{"compound": "Pb7NaK", "space_group": "P3m1", "method": "r²SCAN+SOC", "density of states within about 0.2 eV of the Fermi level [states/eV per atom]": 0.595}
{"compound": "NbSe2", "space_group": "P63/mmc", "method": "r²SCAN+rVV10", "density of states within about 0.2 eV of the Fermi level [states/eV per atom]": 0.884}
{"compound": "C1b MnNiSb", "system": "20 GPa", "method": "r²SCAN", "density of states within about 0.2 eV of the Fermi level [states/eV per atom]": 0.189, "mean Fermi velocity [10⁵ m/s]": 10.12, "spin polarisation near the Fermi level [%]": 99.63, "largest spin moment on one atom [μB]": 3.717, "experiment": "MnNiSb (F-43m) at ambient pressure: ordered moment 3.85 μB (for Mn, XMCD sum rules)"}
{"compound": "B2 HfPt", "space_group": "Pm-3m", "method": "LDA", "density of states within about 0.2 eV of the Fermi level [states/eV per atom]": 0.779, "mean Fermi velocity [10⁵ m/s]": 6.539}